Simulation summary

1. CaVO2 (space group R-3m): r2SCAN+U+rVV10 bulk modulus B_0 152 GPa
2. iron diboride (FeB2) (space group Pnma): DFT-r2SCAN modulus of elasticity in shear 255 GPa, E-modulus 608 GPa
3. Co4Al (space group I4/m): PBEsol+DMFT at 600 K with a fixed double counting, paramagnetic PM-state E_gap (DMFT) 0.0 eV, mass enhancement m*/m from DFT+DMFT 2.00, DMFT Sommerfeld coefficient C_el/T per formula unit 51.3 mJ/(mol K²), maximum instantaneous local moment along a single axis (DMFT) 1.54 Bohr magnetons, largest persistent on-site moment along one axis in the paramagnetic DMFT solution 0.61 Bohr magnetons
4. CuScSe2 (space group C2/m), (001) facet: r2SCAN+rVV10 ionization potential (IP) 4.8 eV
5. Y3Ni6In2 (space group Im-3m): DFT-r2SCAN modulus of elasticity in shear 48 GPa, E-modulus 123 GPa
6. YMn6Ge6 (space group P6/mmm): DFT-r2SCAN maximum local moment m_max 2.46 Bohr magnetons, net magnetization 0.00 T, absolute spin polarisation at the Fermi level 0.00 %, E(lowest non-FM order) − E(FM) -18 meV per magnetic atom [experiment: ordered moment = 1.98 μB (for Mn, 2 K, neutron diffraction)]
7. tetrataenite (FeNi): r2SCAN with spin-orbit coupling in second variation μ_orb of the most magnetic atom (r2SCAN) 0.041 Bohr magnetons
8. CaHgZn2S4 (space group I-42m): an optimally tuned hybrid (PBE-based, with a spin-orbit correction) calculated smallest vertical gap minus fundamental gap at the optimally tuned hybrid level 0.00 eV
9. Ta2VO6 (space group P42/mnm): PBEsol+DMFT at 600 K, paramagnetic maximum instantaneous local moment along a single axis (DMFT) 2.99 Bohr magnetons, largest persistent on-site moment along one axis in the paramagnetic DMFT solution 2.89 Bohr magnetons, calculated energy gap of the paramagnetic state from dynamical mean-field theory 2.2 eV
10. Mn2Al13 (space group P-1), (1-10) facet: DFT-r2SCAN work function Φ 4.3 eV
11. Cd2ZnTe3 (space group Cc), (22-1) facet: r2SCAN+rVV10 surface energy 0.5 J/m^2
12. YCu3Cr4O12 (space group Im-3): DFT-r2SCAN bulk modulus B_0 235 GPa
13. LaZrTa3O11 (space group C2), (021) facet: DFT-r2SCAN surface energy 1.4 J/m^2
14. Th2MnC4 (space group Ibam): DFT-r2SCAN maximum local moment m_max 2.30 Bohr magnetons, net magnetization 0.00 T, absolute spin polarisation at the Fermi level 0.00 %, E(lowest non-FM order) − E(FM) -92 meV per magnetic atom
15. LiCu2SbS4 (space group I-4): r2SCAN+rVV10 bulk modulus B_0 61 GPa
16. MgPd4Au4 (space group I4/mmm), (110) facet: DFT-r2SCAN surface energy 1.4 J/m^2
17. ScPd6Bi (space group P4/mmm): DFT-r2SCAN mean atomic volume 16 A^3/atom
18. Sr2BeN2 (space group I4/mmm): DFT-r2SCAN modulus of elasticity in shear 31 GPa, E-modulus 81 GPa
19. Nd2Hf3O8Cl2 (space group Pbcn): r2SCAN+rVV10 modulus of elasticity in shear 44 GPa, E-modulus 111 GPa
20. Mn2CoAl (space group F-43m): r2SCAN+DMFT at 600 K with a fixed double counting, paramagnetic PM-state E_gap (DMFT) 0.0 eV, maximum instantaneous local moment along a single axis (DMFT) 2.91 Bohr magnetons, long-time local moment from DMFT 2.46 Bohr magnetons
21. Pd2SeI2 (space group I41/amd), (211) facet: r2SCAN+rVV10 (remark: may be polar) surface energy 0.5 J/m^2
22. Rb3GaF6 (space group Fm-3m): DFT-r2SCAN modulus of elasticity in shear 10 GPa, E-modulus 28 GPa
23. SrLaAu3 (space group Cmcm), (010) facet: DFT-r2SCAN work function Φ 2.6 eV
24. Co3Si (space group P63/mmc): DFT-PBEsol magnetic moment per atom 0.0 Bohr magnetons per atom